In2Al8P5Sb4As (Cm); rSCAN (remark: doubtful: it includes the strain energy of another functional's geometry); formation energy: -0.4 eV/atom
MgCuAl2, (001) film, about 14 Å thick; r²SCAN; work function: 4.3 eV
Y3BiO4SeS (Amm2); PBE (remark: doubtful: it includes the strain energy of another functional's geometry); energy of mixing from Y3BiO4Se2 and Y3BiO4S2 in the Amm2 structure: 2.577 meV/atom
Au4PbSiP4 (Amm2); PET-MAD-S 1.6 (machine-learned potential); volume: 20 Å³/atom
perovskite KMgF3 (Pm-3m), neutral Li interstitial, 40-atom cell; AM05 (remark: doubtful); net spin moment of the cell: 0.244 μB; largest spin moment on one atom: 0.008 μB
rhombohedral Sb (R-3m), V_{Sb}^{×} defect, 32-atom supercell; PBE; density of states within about 0.4 eV of the Fermi level: 0.330 states/eV per atom
Si2CGe (Cm); PBEsol; shortest distance between two atoms: 1.900 Å
(11-20) CdZnSeTe surface (P3m1), film 8.6 angstroms in thickness; HSE06@PBE; electron affinity: 3.6 eV
(111) L12 LaPd3 surface, film 12.2 angstroms in thickness; PBE; density of states within about 0.2 eV of the Fermi level: 0.333 states/eV per atom
HfTa4C5 (C2/m), B_{C} defect (next to 6 Ta), substituted fraction x = 1/15; PBEsol; substitution energy: 0.0 eV
BaPbO3 (Imma); r²SCAN; calculated band gap: 0.3 eV
zincblende AlP (F-43m); MS2; calculated band gap: 2.0 eV [experiment: band gap 2.42 eV (cubic)]
rock-salt ZrN (Fm-3m), (001) surface, 11.5 Å film; rSCAN; density of states within about 0.2 eV of the Fermi level: 0.337 states/eV per atom
InGa3PBiSb2 (Cm); PBE; mean distance from Sb to its 4 nearest neighbours: 2.730 Å; mean distance from Bi to its 4 nearest neighbours: 2.778 Å
Hf2S2TeSe (Pm); PBE+D3(BJ); density: 7.042 g/cm³; mean distance to the nearest neighbour: 2.605 Å; mean distance from Se to its 3 nearest neighbours: 2.677 Å; mean distance from Te to its 3 nearest neighbours: 2.879 Å
MgAg2Al (Fm-3m), (110) surface, 4.6 Å film; rev-vdW-DF2 (remark: doubtful: it includes the strain energy of another functional's geometry); surface energy: 0.9 J/m2
(11-20) GaAlNP surface (P3m1), film 8.6 angstroms in thickness; HSE06; ionization potential: 5.3 eV
GeSb2Te4 (R3m); HSE06; calculated smallest direct gap: 0.466 eV
CdI2, sheet; HSE06; electron affinity: 3.6 eV
(11-20) SrMg2Bi2 surface (P-3m1), film 9.7 angstroms in thickness; HSE06@PBE; electron affinity: 3.2 eV
CdZnO2 (Cm), neutral Zn vacancy, under +3% of biaxial strain in the (10-10) plane (on the ordered crystal's own axes), 36-atom cell; PBE (remark: doubtful: the moment doesn't fit the electron count, so bands are partly filled on this k-mesh); net spin moment of the cell: 1.78 μB; largest spin moment on one atom: 0.232 μB
(110) NbRuSb half-Heusler surface, film 4.4 angstroms in thickness; PBE; surface energy: 1.7 J/m2
MnBi (P6_3/mmc); PBE; formation energy: 0.2 eV/atom [experiment: formation enthalpy -19.7 kJ/mol]
(100) PdNiGe2 surface (Pmn2_1), film 5.3 angstroms in thickness; PBE; work function: 4.4 eV
NbCl4 (C2/m); HSE06@PBE; calculated widest gap near the Fermi level: 1.885 eV; calculated gap between filled and empty levels: 1.885 eV
CdCuSeSO8 (Cm); LDA; density of states within about 0.4 eV of the Fermi level: 0.249 states/eV per atom; spin polarisation near the Fermi level: -55.18 %; largest spin moment on one atom: 0.551 μB
(11-20) TlIn2P3 surface (P3m1), film 4.2 angstroms in thickness; HSEsol; electron affinity: 3.5 eV
(11-20) ZnInAlO4 surface (R3m), film 6.6 angstroms in thickness; WC; calculated smallest direct gap: 1.800 eV
hübnerite (MnWO4), (001) slab, film 10.0 angstroms in thickness; SCAN; ionization potential: 5.7 eV
(110) ordered Cs0.5K0.5F surface (P4/mmm), film 5.7 angstroms in thickness; r²SCAN; electron affinity: 0.4 eV
(100) α-LiFeO2-type LiInO2 surface, film 10.8 angstroms in thickness; PBE; calculated band gap: 1.9 eV [experiment: bulk LiInO2 (tetragonal, I41/amd): band gap 4.0 eV (powder, UV-vis diffuse reflectance)]
Ga4PAs2Sb (R3m), Ge_{Sb} defect, substituted fraction x = 1/4; PBEsol (remark: doubtful); substitution energy: 0.1 eV